| Compound | Symmetry | experiment | Theory | Remark | Formation energy per atom [eV per atom] |
|---|---|---|---|---|---|
| Fe-Pt-Pd-Ni compound Fe2Pt2PdNi2 | C2/m, no. 12 | - | r²SCAN | doubtful: it includes the strain energy of another functional's geometry | -0.2 |
| Zr-Pd compound ZrPd | P4/nmm, no. 129 | ZrPd (Cm): formation enthalpy = -122.6 kJ/mol (high-temperature mixing calorimetry at 1400 K) | rev-vdW-DF2 | - | -0.6 |